Calculated properties

PET-OMat-S (machine-learned potential) gives chromium manganese carbide (Cr$_2$Mn$_2$C) in P4/mmm (remark: without LO-TO splitting) a highest-frequency Γ mode without LO–TO splitting of 786 cm⁻¹.
PET-OMAD-S (machine-learned potential) gives Sn$_2$CGe in P$\bar{4}$m2 (remark: without LO-TO splitting) a highest-frequency Γ mode without LO–TO splitting of 485 cm⁻¹.
PET-OMat-S+D3(BJ) (machine-learned potential) gives Cd$_3$ZnS$_3$Se in R3m (+2.4% biaxial strain in the (10-10) plane) (remark: without LO-TO splitting) a highest-frequency Γ mode without LO–TO splitting of 280 cm⁻¹.
PET-MAD-S 1.6 (machine-learned potential) predicts that the Ag-Cu-Sn compound AgCu$_2$Sn in P3m1 (remark: without LO-TO splitting) has a highest-frequency Γ mode without LO–TO splitting of 175 cm⁻¹.
PET-OMat-S (machine-learned potential) gives α-quartz silica (-1% biaxial strain in the (0001) plane) (remark: without LO-TO splitting) a highest-frequency Γ mode without LO–TO splitting of 1134 cm⁻¹. In experiments on unstrained SiO2 (P3221), the highest zone-centre phonon is 1157 cm⁻¹ (1.5 K, infrared reflectivity fit).
PBE gives wurtzite indium nitride (remark: without LO-TO splitting) a highest-frequency Γ mode without LO–TO splitting of 538 cm⁻¹. As measured, InN (F-43m) has a highest zone-centre phonon of 457 cm⁻¹ (film, Raman scattering).
PBE+D3(BJ) predicts that cubic rubidium zinc fluoride (remark: without LO-TO splitting) has a highest-frequency Γ mode without LO–TO splitting of 364 cm⁻¹.
SevenNet-l3i5+D3(BJ) (machine-learned potential) gives BaZrSi$_2$O$_7$ in Imma (remark: without LO-TO splitting) a highest-frequency Γ mode without LO–TO splitting of 913 cm⁻¹.
PET-OMAD-S (machine-learned potential) predicts that NbP (niobium phosphide) in I4$_1$md (-1% uniaxial strain along [110]) (remark: without LO-TO splitting) has a highest-frequency Γ mode without LO–TO splitting of 385 cm⁻¹. Measurements on unstrained NbP (non-centrosymmetric body-centred tetragonal (NbAs type), I41md) find a highest zone-centre phonon of 389.2 cm⁻¹ (single crystal, 300 K, polarized micro-Raman).
PET-MAD-S 1.6 (machine-learned potential) gives B$_2$NP in R3m (remark: without LO-TO splitting) a highest-frequency Γ mode without LO–TO splitting of 1010 cm⁻¹.
PBEsol predicts that NaH in Fm-3m (-0.75% biaxial strain in the (001) plane) (remark: without LO-TO splitting) has a highest-frequency Γ mode without LO–TO splitting of 545 cm⁻¹. Experiment gives unstrained NaH (Fm-3m) a highest zone-centre phonon of 500.3 cm⁻¹ (powder, zone-centre TO phonon).
PBEsol predicts that TiSi (titanium monosilicide) in Cmmm (-3% uniaxial strain along [001], other dimensions held) (remark: without LO-TO splitting) has a highest-frequency Γ mode without LO–TO splitting of 397 cm⁻¹.
r2SCAN predicts that AgGaSeTe in P4/mmm (remark: without LO-TO splitting) has a highest-frequency Γ mode without LO–TO splitting of 160 cm⁻¹.
GFN1-xTB (tight binding) gives β-tin Si in I41/amd (+1.2% uniaxial strain along [110]) (remark: without LO-TO splitting) a highest-frequency Γ mode without LO–TO splitting of 285 cm⁻¹. In the lab, unstrained Si (Fd-3m) shows a highest zone-centre phonon of 523 cm⁻¹ (298 K, Raman scattering).
SevenNet-0 (machine-learned potential) gives the Fe-Co-Cu compound Fe$_2$Co$_3$Cu$_3$ in P$\bar{4}$m2 (remark: without LO-TO splitting) a highest-frequency Γ mode without LO–TO splitting of 216 cm⁻¹.
PBE gives silver bismuth oxide (AgBiO$_2$) in R$\bar{3}$m (+1.5% biaxial strain in the (0001) plane) (remark: without LO-TO splitting) a highest-frequency Γ mode without LO–TO splitting of 518 cm⁻¹.